Calculated properties

Task: estimate the r2SCAN result for TaRu3O8 [R-3].
Answer: formation energy -1.55 eV per atom

Task: estimate the MS2 result for Fr4Mg2Se3O [Cm].
Answer: hole mass (harmonic mean over directions) 2.903 m_e

Task: estimate the r2SCAN result for MnNi2Al3 [P4/mmm] (remark: not the ground state).
Answer: net magnetic moment 0.50 μB per atom

Q: What does r2SCAN give for Ti5Fe [Cmmm]?
A: The density is 5.216 g/cm³, the mean distance to the nearest neighbour is 2.596 Å, the lattice constant a is 4.490 Å, the lattice constant b is 13.86 Å, the lattice constant c is 3.019 Å and the mean distance from the Ti site to its 12 nearest neighbours is 2.855 Å.

Q: What does TASK give for CuNCO [Cm] (+2.4% uniaxial strain along [010]) (remark: doubtful)?
A: The hole mass (harmonic mean over directions) is 4.390 m_e.

Q: What does MACE-MPA-0 (machine-learned potential) give for InAl3N3As [P3m1]?
A: The volume is 14.4 Å³ per atom.

Task: estimate the HSE06 result for SrCuSCl [P4/nmm].
Answer: computed smallest direct gap 2.276 eV

Q: What does PET-MAD-S 1.6+D3(BJ) (machine-learned potential) give for C6F4I2 [P2_1/c] (+2% biaxial strain in (001), no Poisson relaxation)?
A: The energy relative to the unstrained cell is 0.915 meV/atom and the mean in-plane stress, positive in tension is 0.358 GPa.

Q: What does mBEEF give for Hf2O [P-3m1]?
A: The volume is 14.9 Å³ per atom.

Task: estimate the r2SCAN result for Au3Ni4In2 [C2/m] (remark: without LO-TO splitting).
Answer: highest zone-center phonon frequency 208 cm⁻¹

Task: estimate the MS0 result for Co2VGeSi2 [P4/mmm] (remark: doubtful).
Answer: density of states within about 0.2 eV of the Fermi level 0.447 states/eV per atom, spin polarisation near the Fermi level -27.12 % and largest spin moment on one atom 0.653 μB

Q: What does r2SCAN give for HfRuRhIn [P-43m] (+3% biaxial strain in (111), no Poisson relaxation)?
A: The computed band gap is 0.00 eV.

Q: What does CHGNet 0.3.0 (machine-learned potential) give for HfPdAg [I4mm] (-1% uniaxial strain along [110])?
A: The volume is 18.0 Å³ per atom.

Q: What does MACE-MPA-0 (machine-learned potential) give for Hf5Ga2B3 [R-3m] (remark: without LO-TO splitting)?
A: The highest zone-center phonon frequency is 492 cm⁻¹.

Q: What does PET-OMat-S (machine-learned potential) give for BaPb2Te2Se [Immm]?
A: The formation energy is -0.91 eV per atom.

Task: estimate the GAM result for CrMnPd6 [P4/mmm] (in the CrMnNi6 lattice).
Answer: density of states within about 0.2 eV of the Fermi level 0.913 states/eV per atom, spin polarisation near the Fermi level 47.95 % and largest spin moment on one atom 3.532 μB

Task: estimate the SCAN result for Sn4GeTe5 [I4/mmm] (remark: doubtful: it includes the strain energy of another functional's geometry).
Answer: formation energy -0.16 eV per atom

Task: estimate the EAM (force field) result for Ti2WAl2 [C2/m] (+1.2% (001) biaxial strain) (remark: doubtful: it relaxed to a cell whose proportions differ from the given one's by over 8%).
Answer: energy relative to the unstrained cell 2.627 meV/atom and mean in-plane stress, positive in tension 1.980 GPa

Q: What does PET-OMat-S+D3(BJ) (machine-learned potential) give for C24H16F4I2N2 [P-1] ([010] axis strained uniaxially by +1.2%)?
A: The energy relative to the unstrained cell is 0.046 meV/atom and the uniaxial stress, positive in tension is 0.117 GPa.

Task: estimate the HSE06 result for corundum-type divanadium trioxide (-1% (11-20) biaxial strain).
Answer: largest spin moment on one atom 1.897 μB
When unstrained V2O3 (R-3c) is measured, the ordered moment is 1.2 μB (for V).

Q: What does PBEsol give for Mn3Al [P4/mmm]?
A: The density of states within about 0.2 eV of the Fermi level is 1.116 states/eV per atom and the mean Fermi velocity is 2.097 10⁵ m/s.

Q: What does PET-OMAD-S (machine-learned potential) give for γ-trisilicon tetranitride [Fd-3m] ([110] axis strained uniaxially by +0.8%)?
A: The volume is 8.3 Å³ per atom.
Measurements on unstrained Si3N4 (P63/m) find a volume of 10.39 Å³/atom (200 K, diffraction).

Task: estimate the r2SCAN result for Nb2Pd4InGa [Pmmm].
Answer: density of states within about 0.2 eV of the Fermi level 0.611 states/eV per atom

Task: estimate the rev-vdW-DF2 result for HfSn2PtS8 [P2/m].
Answer: formation energy -0.77 eV per atom

Task: estimate the r2SCAN result for TaWSi3C5 [P3m1].
Answer: lattice constant a 3.146 Å, lattice constant c 13.53 Å, density 7.289 g/cm³ and mean distance to the nearest neighbour 1.941 Å

Q: What does PBEsol give for MnH2 [Fm-3m]?
A: The volume is 5.7 Å³ per atom.

Q: What does r²SCAN+rVV10 give for LuHI2 [P6_3/mmc] ([11-20] axis strained uniaxially by +1.6%)?
A: The computed smallest direct gap is 3.508 eV.

Q: What does PBEsol give for Sc6Bi2SbTe3 [C2/m]?
A: The density of states within about 0.4 eV of the Fermi level is 0.552 states/eV per atom.

Q: What does HSE06+D3(BJ) give for SbCl5 [P21/c]?
A: The computed smallest direct gap is 2.964 eV and the hole mass (harmonic mean over directions) is 2.291 m_e.

Task: estimate the HSE06 result for Ni5AgIn9 [P31m] (-1% biaxial strain in the (0001) plane).
Answer: volume 18.1 Å³ per atom

Task: estimate the PBEsol result for CsFeSb [P4/nmm].
Answer: density of states within about 0.2 eV of the Fermi level 1.182 states/eV per atom and largest spin moment on one atom 2.208 μB

Q: What does PBEsol give for IrCuZnGa [I-4m2]?
A: The formation energy is -0.24 eV per atom.